DFT results

We ran GGA-PBE on TaTiSi2 in Cmmm (-1% biaxial strain in the (001) plane) and found that its density of states within about 0.2 eV of the Fermi level is 0.552 states/eV per atom, its energy relative to the unstrained cell is 2.128 meV/atom and its mean in-plane stress, positive in tension is -1.964 GPa.

We ran WC on rutile titania and found that its volume is 10.4 Å³/atom. When TiO2 (P42/mnm) is measured, the volume is 10.38 Å³/atom (diffraction).

We ran GGA-PBE on spinel cobalt(II) orthosilicate ((001) in-plane biaxial strain of +1%) and found that its calculated band gap is 0.00 eV.

When Ta<sub>2</sub>W<sub>3</sub>CrC<sub>6</sub> in #8 is calculated with GGA-PBEsol (remark: doubtful), the density of states within about 0.4 eV of the Fermi level is 0.449 states/eV per atom.